With PBEsol, we obtain for half-Heusler TiCoSb (space group F-43m) (-1% biaxial strain in the (111) plane) (remark: without LO-TO splitting) a highest zone-center phonon frequency of 272 cm-1. Measurements on unstrained TiCoSb (half-Heusler, F-43m) find a highest zone-centre phonon of 264 cm⁻¹ (300 K, Raman spectroscopy).